DFT results

Formula & Symmetry & experiment & Theory & Remark & Result \\
\hline
zinc gallate spinel & - & highest zone-centre phonon 706 cm⁻¹ (powder, Raman) & r2SCAN, harmonic & without LO-TO splitting & highest phonon wavenumber at q = 0 (without LO–TO splitting) 709 1/cm \\
KV$_{2}$O$_{4}$(IO$_{3}$)$_{3}$ & #46 & - & vdW-DF3-opt2 & - & ΔE$_{f}$ -1.34 eV atom⁻¹ \\
wurtzite copper hydride & - & formation enthalpy 5.1 kcal/mol, or 0.111 eV/atom (298 K) & vdW-DF2 & - & ΔE$_{f}$ 0.19 eV atom⁻¹ \\
CsCdInTe$_{3}$ & #15 & band gap 1.78 eV (direct) & r2SCAN & - & theoretical band gap 1.70 eV \\